crystal; space group; case; theory; remark; result; measured
Ag4SnSb (silver tin antimonide); P4/mmm; +0.5% biaxial strain in the (110) plane; r2SCAN; -; "a 3.779 Å; unit-cell edge length c 8.587 Å; crystal density 9.100 g/cm³; mean distance to the closest neighbouring atom 2.851 Å; shortest Sn–X distance (X in the first shell) 2.842 Å; maximum first-shell Sn–neighbour separation r_max 3.044 Å"; -
Zn2Sn2S3Se; R3m; -; TPSSh; -; theoretical minimum vertical band gap 0.917 eV; -
Sr-Ag-Al compound SrAg2Al; R3m; -; r2SCAN; -; E_form -0.2 eV atom⁻¹; -
Cd2Hg3S3Se2; Imm2; +1.2% biaxial strain in the (001) plane; HSE06; -; "theoretical minimum vertical band gap 0.718 eV; strain-induced change in total energy 1.139 meV atom⁻¹; avg. in-plane stress (+ = tension) 0.558 GPa"; -
Cd3Hg2S5; R3m; -2% uniaxial strain along [0001]; r²SCAN+D3(BJ); -; "strain-induced change in total energy 1.953 meV atom⁻¹; σ_uniaxial (tensile > 0) -1.214 GPa"; -
BaMnCoP2; I-4m2; -; HSE06; -; theoretical band-gap energy 0.0 eV; -
FeCo2AlC (iron cobalt aluminum carbide); P4/mmm; +1% biaxial strain in the (100) plane; LDA; -; magnetic moment 0.1 μ_B/atom; -
Ba3P2O8; R-3m; -; r²SCAN+D3(BJ)-ATM; -; "one-third of the trace of the high-frequency dielectric tensor 3.111; zero-frequency electronic refractive index (directional average) 1.764; birefringence (n_e − n_o) -0.006"; refractive index 1.645 (at 589 nm, greatest principal value)
VGeO4; I-4; -1% uniaxial strain along [001]; PBEsol+SOC; -; "near-Fermi-level density of states (DOS, window half-width ≈ 0.2 eV) 0.447 states/eV per atom; maximum atom-resolved spin moment 0.901 μB; largest magnitude of the atomic orbital moment μ_L 0.039 μB"; -
RbPtO6Cl; P312; +0.5% uniaxial strain along [0001]; optB88-vdW; -; theoretical minimum vertical band gap 0.980 eV; -
Ba-Mg-Pt-Al compound BaMgPt2Al; I-4m2; -; HSE06; -; near-Fermi-level density of states (DOS, window half-width ≈ 0.2 eV) 0.374 states/eV per atom; -
Yb2ScInO (ytterbium scandium indium oxide); P4/mmm; -; SevenNet-l3i5 (machine-learned potential); -; E_form -1.5 eV atom⁻¹; -
AgSbSe2; Pnma; -; PBEsol; without LO-TO splitting; highest optical phonon frequency at Γ 212 cm-1; -
CaAl2O4 (calcium aluminum oxide); P2_1/m; -; rigid-ion Morse (force field); -; average volume per atom 10 Å³/atom; CaAl2O4 (P21/c): volume 12.73 Å³/atom (diffraction)
Sn6SiO8; F-43m; +3.38% shear strain between [110] and [001]; r²SCAN+D3(BJ)-ATM; doubtful: the cells may differ in a second way, such as a distortion that only some of them made, so their differences needn't come from the stated change; zero-frequency electronic refractive index (directional average) 2.222; -
RuIrGeSi; P4mm; -; LDA; -; average volume per atom 13 Å³/atom; -
CsMnSe2 (cesium manganese selenide); I-4m2; -; HSE06; -; magnetic moment 1.0 μ_B/atom; -
LaPtSi (lanthanum platinum silicide); Fdd2; -; r²SCAN+rVV10; -; near-Fermi-level density of states (DOS, window half-width ≈ 0.4 eV) 0.614 states/eV per atom; -
rock-salt GaN; Fm-3m; -; PBEsol; -; average volume per atom 9 Å³/atom; GaN (P63mc): volume 11.52 Å³/atom (diffraction)
GdTeSe2O; P4/nmm; on the lattice of LaTeSe2O; r2SCAN; without LO-TO splitting; highest optical phonon frequency at Γ 435 cm-1; -
Ag-Ni compound AgNi5; Pmmm; -; HSEsol; doubtful: the cell isn't fully relaxed; average volume per atom 12 Å³/atom; -
BaAgSb; P-6m2; -; PBEsol; -; "elastic tensor component C13 18.56 GPa; elastic tensor component C33 66.29 GPa; elastic tensor component C44 21.00 GPa; ν_VRH 0.255; longitudinal wave velocity of the polycrystalline aggregate 3.517 km s⁻¹; speed of sound (shear waves, polycrystal) 2.017 km s⁻¹"; -
HfZr2C3 (hafnium zirconium carbide); P3m1; -; AM05; -; theoretical minimum vertical band gap 0.406 eV; -
Ge5SiN8; F-43m; -1.5% biaxial strain in the (111) plane; r2SCAN; -; "lowest Γ-point phonon frequency excluding acoustic modes (imaginary reported as negative) 152.6 cm-1; average lattice thermal conductivity at 300 K 59.37 W m-1 K-1; κ_L perpendicular to c at 300 K 59.33 W m-1 K-1; κ_L,c(300 K) 59.45 W m-1 K-1; mean κ_lat of the monoisotopic crystal at T = 300 K 63.27 W m-1 K-1"; -